Calculated properties

According to r2SCAN meta-GGA, chalcopyrite magnesium germanium arsenide has a theoretical energy band gap of 1.22 eV. According to HSE06 hybrid DFT, Cs2K4CdP2Te (R-3m) has a theoretical energy band gap of 1.61 eV. According to r2SCAN+U, orthorhombic CuSi2O5 (Pmma, No. 51) has a theoretical energy band gap of 2.50 eV. When SbAs (R3m) is measured, the band gap is 0 eV (metallic, no gap). According to HSE06 hybrid DFT, cubic SbAs (antimony arsenide) (P213, No. 198) has a theoretical energy band gap of 1.15 eV. Experiment gives CsBr (Pm-3m) a band gap of 7.3 eV. At the r2SCAN meta-GGA level, CsCl-type cesium bromide shows a theoretical energy band gap of 5.19 eV. At the r2SCAN meta-GGA level, trigonal Ti2FeCo2Sb3 (P3m1, No. 156) shows a theoretical energy band gap of 0.19 eV. At the HSE06 hybrid DFT level, orthorhombic Rb2SrMn4P4 (Amm2, No. 38) shows a theoretical energy band gap of 1.07 eV. According to r2SCAN meta-GGA, orthorhombic Sr2GaSnN3 (Pnma, No. 62) has a theoretical energy band gap of 1.10 eV. According to r2SCAN+rVV10, orthorhombic Ba4CuInBi4 (Pnma, No. 62) (remark: without spin-orbit coupling) has a theoretical energy band gap of 0.36 eV. At the r2SCAN meta-GGA level, orthorhombic Ag4AlVO6 (Pmn21, No. 31) shows a theoretical energy band gap of 0.57 eV. Experimentally, PbTa4O11 (R3) has a band gap of 3.8 eV (powder). According to r2SCANh, monoclinic PbTa4O11 (P2/c, No. 13) has a theoretical energy band gap of 4.55 eV. At the r2SCAN+U level, monoclinic CuZnV2O6 (C2/m, No. 12) shows a theoretical energy band gap of 0.00 eV. According to r2SCAN+U, orthorhombic FeGa2O4 (Imma, No. 74) has a theoretical energy band gap of 0.73 eV. At the r2SCAN+rVV10 level, triclinic BeSi2Sb2 (P1, No. 1) shows a theoretical energy band gap of 0.58 eV. According to r2SCAN meta-GGA, Ba3ZrO5 (C2) has a theoretical energy band gap of 4.00 eV. At the r2SCAN meta-GGA level, AlSbO4 (P-421m) shows a theoretical energy band gap of 2.55 eV. At the r2SCAN meta-GGA level, B2CO (Amm2) shows a theoretical energy band gap of 1.46 eV. Experimentally, BaSe (Fm-3m) has a band gap of 3.42 eV (NaCl type, single crystal, 2 K, indirect, X conduction band to Γ valence band). At the HSE06 hybrid DFT level, rock-salt barium selenide (Fm-3m, No. 225) shows a theoretical energy band gap of 2.83 eV. At the r2SCAN+rVV10 level, triclinic Y2Sc2ZrP3 (P-1, No. 2) shows a theoretical energy band gap of 0.00 eV. At the r2SCAN meta-GGA level, orthorhombic CuZrNS (Pmn21, No. 31) shows a theoretical energy band gap of 1.09 eV. At the r2SCAN meta-GGA level, orthorhombic MoCoPt2 (Pmmn, No. 59) shows a theoretical energy band gap of 0.00 eV. At the DD-r2SCANH with spin-orbit coupling level, hexagonal CsZnSb (P63/mmc, No. 194) shows a theoretical energy band gap of 1.06 eV. According to HSE06 hybrid DFT, CaY2Te4 (P2/m) has a theoretical energy band gap of 1.22 eV. In experiments on AgNbO3 (phase not stated), the band gap is 2.9 eV. At the G0W0 with spin-orbit coupling level, cubic silver niobate shows a theoretical energy band gap of 2.68 eV.